First-principles data

DFT-PBE run on AgLi, (110)-oriented film, around 13 angstroms thick, outermost lithium swapped out for titanium finished: average distance from each atom to its closest neighbor = 2.743 angstrom, vertical distance between the top and bottom atoms = 11.45 angstrom, nearest-neighbour distance from a substitution site to the rest of the slab = 2.752 angstrom
DFT-PBE run on Se2Ti, titanium-site bismuth in a sheet, 25% Bi doping finished: E_vac − E_F = 5.55 eV
DFT (LDA) run on alpha-O5V2(010) slab, thickness t = 5.8 Å finished: specific surface energy = 0.88 J/m2
DFT-PBE run on CuAl2-type AgIn2 (remark: doubtful: the cell may not be fully relaxed) finished: unit-cell edge length a = 6.947 angstrom, lattice parameter c = 5.816 angstrom [lab value: a = 6.881, c = 5.62 Å (diffraction)]
DFT-PBE run on ordered Y2Hf0.5Zr0.5O5 [Amm2, No. 38], yttrium-site scandium (site 1 of 2), substituted fraction x = 1/8 finished: unit-cell edge length a = 10.88 angstrom, length of lattice vector b = 4.095 angstrom, lattice parameter c = 11.15 angstrom, ⟨d⟩ from the doped site to its 6 NNs = 2.193 angstrom, ΔV/V (per-atom volumes) = -1.584 %
HSE06@PBE run on YTeCl [P63mc], (11-20) surface, 4.2 Å film finished: ionization energy = 6.15 eV
DFT-HSE06 run on Sn2STe [R-3m], (11-20) surface, 6.4 Å film (remark: doubtful: the step to a band edge, which was taken from another method's bands, may not hold here) finished: E_vac − E_F = 4.40 eV
LAK run on monteponite (CdO), (110) slab, thickness t = 11.7 Å (remark: doubtful: it includes the strain energy of another functional's geometry) finished: specific surface energy = 1.40 J/m2 [lab value: CdO (Fm-3m): mean surface energy 0.5 J/m² (rough surface enthalpy from heat of dissolution of powder, heat of solution calorimetry)]
DFT (LDA) run on ordered Zr0.5Ti0.5Se1.5Te0.5 [Pm, No. 6] finished: density of states within about 0.4 eV of the Fermi energy = 0.347 states/eV per atom
MACE-MPA-0 (machine-learned potential) run on Fe2GeS2Se [Pc, No. 7] finished: G_H = 87.97 GPa, VRH-averaged elastic modulus E = 208.5 GPa, Poisson's ratio from the Hill-averaged bulk and shear moduli = 0.185, v_L (polycrystal) = 6.051 km/s, transverse wave speed c_T in a polycrystalline solid = 3.762 km/s, elastic Debye temperature θ_D = 505.4 K
DFT-PBE run on Ta2VN3 [P3] finished: density of states within about 0.4 eV of the Fermi energy = 0.192 states/eV per atom
TPSS run on t-Te(10-11) slab, thickness t = 14.8 Å (remark: doubtful: it includes the strain energy of another functional's geometry) finished: specific surface energy = 0.46 J/m2
DFT (LDA) run on Zn2SeTe [P3m1], neutral Zn vacancy (next to 1 Se and 3 Te), 36-atom cell finished: net spin magnetization integrated over the cell = 0.000 μB, maximum local spin moment = 0.000 μB
DFT-PBE run on CGeSiSn(11-20) slab [R3m, No. 160], thickness t = 3.8 Å finished: theoretical direct gap E_g,dir = 0.928 eV
DFT-PBE run on ordered In0.5Ga0.5P0.5As0.5 [I212121, No. 24], arsenic-site selenium, substituted fraction x = 1/8 finished: substitutional energy = 0.16 eV
SevenNet-0 (machine-learned potential) run on N5Nb3Zr2 [C2/m, No. 12] finished: ΔE_f = -1.26 eV atom⁻¹
PET-OMat-S (machine-learned potential) run on As7Ga5In2 [P1, No. 1], neutral vacant indium site (site 2 of 2), relative to the pure elements, supercell of 28 atoms finished: defect formation energy = 2.76 eV
optB88-vdW run on PtSSe [P21/m, No. 11], 2D sheet, layer count 1 finished: cleavage energy = 0.42 J/m2
HSE06@PBE run on CaCdF4 [C2/m, No. 12] finished: theoretical direct gap E_g,dir = 6.663 eV
DFT-PBE run on HLiO, neutral vacant oxygen site in a sheet, 24-atom simulation cell (remark: doubtful) finished: electron affinity = 1.60 eV
DFT-r2SCAN run on half-Heusler PtSbSc, neutral antisite scandium on the antimony sublattice, 24-atom simulation cell finished: average nearest-neighbor outward relaxation at the defect site = -0.064 angstrom, largest displacement magnitude among host-lattice atoms = 0.064 angstrom
PBE+D3(BJ) run on InTe [P63/mmc, No. 194], neutral vacant indium site, 32-atom cell, Te-rich growth conditions finished: defect formation energy = 1.32 eV
r2SCAN+D3(BJ) run on ordered HfSe1.5S1.5 [Pm, No. 6], 2D sheet, 2-layer (remark: doubtful) finished: ionization energy = 5.93 eV
DFT-PBE run on D023 Al3Zr, zirconium-site tungsten, 25% W doping finished: density of states within about 0.4 eV of the Fermi energy = 0.355 states/eV per atom
DFT (LDA) run on BiGeSbTe4 [R3m, No. 160] finished: volume per atom = 30.3 A^3/atom
HSE06@PBE run on Li2O5Si2 [Ccc2, No. 37] finished: theoretical E_gap = 7.24 eV
MACE-MPA-0 (machine-learned potential) run on ordered Mg0.5Zn0.5SiO3 [C2/c, No. 15] finished: G_H = 60.52 GPa, VRH-averaged elastic modulus E = 149.2 GPa, highest Γ-point phonon frequency of the simulation cell = 1033 cm⁻¹, Poisson's ratio from the Hill-averaged bulk and shear moduli = 0.232, v_L (polycrystal) = 7.036 km/s, transverse wave speed c_T in a polycrystalline solid = 4.155 km/s
HSE06@PBE run on ordered Hf0.5Zr0.5NF [P-4m2, No. 115], neutral vacant hafnium site, 24-atom simulation cell finished: theoretical largest spacing between adjacent energy levels near the Fermi level = 1.965 eV, theoretical energy gap between occupied and unoccupied states = 0.617 eV, net spin magnetization integrated over the cell = 2 μB, maximum local spin moment = 0.166 μB
MACE-MPA-0 (machine-learned potential) run on NbS4W [Cm, No. 8], 2D sheet, layer count 1 (remark: doubtful: it includes the strain energy of another functional's geometry) finished: ΔE_f = -0.93 eV atom⁻¹
DFT-PBEsol run on AlB2 [P6/mmm, No. 191] finished: density of states within about 0.2 eV of the Fermi energy = 0.125 states/eV per atom
DFT-PBE run on 2H-SiC [P63mc], neutral C vacancy, under +1.5% of biaxial strain in the (0001) plane, 36-atom cell finished: average nearest-neighbor outward relaxation at the defect site = -0.026 angstrom, largest displacement magnitude among host-lattice atoms = 0.067 angstrom
revTPSS run on ordered In0.25Ga0.75P0.75Sb0.25 [P1, No. 1] finished: effective mass of electrons = 0.08 m0